{"formula": "GeSb2Te4", "case": "isolated sheet", "xc": "DFT-PBEsol", "theoretical band gap E_g [eV]": 0.30}
{"formula": "hexagonal Si3As4", "sg": "P63/m", "xc": "DFT-PBE", "B_0 [GPa]": 52}
{"formula": "tetragonal Rb3NbSe4", "sg": "I-42m", "xc": "DFT-PBEsol", "formation energy per atom [eV atom⁻¹]": -0.96}
{"formula": "orthorhombic ZnSiN2", "sg": "Pna21", "case": "-3% uniaxial strain along [010]", "xc": "HSE06@PBE", "theoretical minimum direct band gap [eV]": 5.246}
{"formula": "monoclinic ordered NiGe0.25Si0.75", "sg": "Pm", "case": "-3% biaxial strain in the (001) plane", "xc": "DFT-PBEsol", "electronic density of states near the Fermi level (within about 0.2 eV) [states/eV per atom]": 0.308, "mean in-plane stress σ_∥ (positive = tensile) [GPa]": -9.169}
{"formula": "In2Ga3AlP6", "sg": "Cm", "case": "+1.6% biaxial strain in the (100) plane", "xc": "DFT-PBEsol", "volume per atom [Å³/atom]": 22.3}
{"formula": "tetragonal LaVZn2", "sg": "P4/mmm", "xc": "RPBE", "remark": "not the ground state", "net magnetization [μ_B/atom]": 0.48}
{"formula": "orthorhombic ordered Mg0.25Hg0.75S", "sg": "Amm2", "xc": "DFT-PBE", "remark": "doubtful", "b-axis length [angstrom]": 8.360, "lattice constant c [angstrom]": 11.79, "Hg-site bond length averaged over the 4 nearest neighbours [angstrom]": 2.584}
{"formula": "orthorhombic GaB3P4", "sg": "Amm2", "case": "Ima2 order", "xc": "DFT-PBEsol", "volume per atom [Å³/atom]": 13.6}
{"formula": "W4Ti3", "sg": "I4mm", "xc": "DFT-PBEsol", "crystallographic density D_x [g/cm^3]": 12.98, "avg. NN distance r_NN [angstrom]": 2.647, "length of lattice vector a [angstrom]": 2.647, "lattice constant c [angstrom]": 32.09, "Ti-site bond length averaged over the 12 nearest neighbours [angstrom]": 2.858}
{"formula": "cubic Fe5Mo3", "sg": "Im-3m", "xc": "DFT-PBEsol", "remark": "doubtful: it includes the strain energy of another functional's geometry", "formation energy per atom [eV atom⁻¹]": 0.18}
{"formula": "tetragonal Li4SrSe2I2", "sg": "P4/mmm", "xc": "DFT-PBEsol", "elastic constant C13 [GPa]": 15.87, "elastic constant C33 [GPa]": 33.71, "elastic constant C44 [GPa]": 7.38}
{"formula": "Mg5HgSTe2Se3", "sg": "Cm", "case": "+2.4% biaxial strain in the (100) plane", "xc": "DFT-PBEsol", "electron band mass [m_e]": 0.15}
{"formula": "tetragonal MgGeSi2P4", "sg": "I-4", "xc": "r²SCAN+rVV10", "electronic density of states near the Fermi level (within about 0.2 eV) [states/eV per atom]": 0.192}
{"formula": "Mn3Fe3GaSi", "sg": "R3m", "xc": "LAK", "net magnetization [μ_B/atom]": 1.85}
{"formula": "antifluorite Mg2Sn", "sg": "Fm-3m", "xc": "PET-OMat-S (machine-learned potential)", "lowest optical phonon frequency at Γ (imaginary shown as negative) [1/cm]": 174.4}
{"formula": "ZrSnSe4", "case": "sheet", "xc": "DFT-r2SCAN", "formation energy per atom [eV atom⁻¹]": -0.92}
{"formula": "cubic HfSiO4", "sg": "F-43m", "xc": "MACE-MPA-0 (machine-learned potential)", "formation energy per atom [eV atom⁻¹]": -3.19, "experimental value": "HfSiO4 (I41/amd): formation enthalpy = -2050 kJ/mol (powder, 298 K, drop solution calorimetry)"}
{"formula": "orthorhombic ordered Sn0.5Ge0.5OS", "sg": "Cmmm", "case": "at 16 GPa", "xc": "DFT (LDA)", "remark": "doubtful", "electronic density of states near the Fermi level (within about 0.2 eV) [states/eV per atom]": 0.091}
{"formula": "TiSnS4", "sg": "P3m1", "xc": "PBE+D3(BJ)", "volume per atom [Å³/atom]": 20.6}
{"formula": "trigonal SiC", "sg": "P3m1", "case": "+1% uniaxial strain along [0001]", "xc": "DFT-PBEsol", "volume per atom [Å³/atom]": 10.4, "experimental value": "unstrained SiC (51-layer polytype, R3m): volume = 10.34 Å³/atom (diffraction)"}
{"formula": "orthorhombic WMoNi5Ir", "sg": "Amm2", "xc": "DFT-r2SCAN", "volume per atom [Å³/atom]": 12.2}
{"formula": "B2 TiAl", "sg": "Pm-3m", "xc": "DFT-PBE", "volume per atom [Å³/atom]": 16.2}
{"formula": "InAlO3", "sg": "P63/mmc", "case": "+0.75% biaxial strain in the (0001) plane", "xc": "DFT-PBEsol", "electron band mass [m_e]": 0.26}
{"formula": "rhombohedral SmYO2F2", "sg": "R3m", "xc": "SevenNet-0 (machine-learned potential)", "volume per atom [Å³/atom]": 14.0}
{"formula": "monoclinic ordered In0.5Ga0.5P", "sg": "Cm", "case": "at 1.5 GPa", "xc": "DFT-PBEsol", "length of lattice vector a [angstrom]": 6.870, "b-axis length [angstrom]": 11.94, "lattice constant c [angstrom]": 6.857, "crystallographic density D_x [g/cm^3]": 4.619, "avg. NN distance r_NN [angstrom]": 2.384, "shortest Ga–neighbor distance in the first coordination shell [angstrom]": 2.321}
{"formula": "AlB3N2P2", "sg": "R3m", "case": "at 9 GPa", "xc": "DFT-PBEsol", "volume per atom [Å³/atom]": 9.5}
{"formula": "hexagonal CaHgGeSb2", "sg": "P-6m2", "xc": "r²SCAN+rVV10", "electronic density of states near the Fermi level (within about 0.2 eV) [states/eV per atom]": 0.554}
{"formula": "NbS2", "case": "isolated sheet, +3% uniaxial strain in its plane, at right angles to a shortest lattice vector, other dimensions held", "xc": "DFT-PBEsol", "theoretical band gap E_g [eV]": 0.00}
{"formula": "defect chalcopyrite CdGa2Se4", "sg": "I-4", "case": "-1% biaxial strain in the (001) plane", "xc": "DFT-PBEsol", "electron band mass [m_e]": 0.13, "experimental value": "unstrained CdGa2Se4 (I-4): electron mass = 0.14 m_e (single crystal, 13 K, analysis of measured exciton spectra)"}
{"formula": "Ti3Nb3Al2C4", "sg": "P-3m1", "case": "+2% biaxial strain in the (0001) plane", "xc": "DFT-PBE", "theoretical band gap E_g [eV]": 0.00}
{"formula": "tetragonal TiTaO4", "sg": "I-4m2", "xc": "LAK", "net magnetization [μ_B/atom]": 0.14}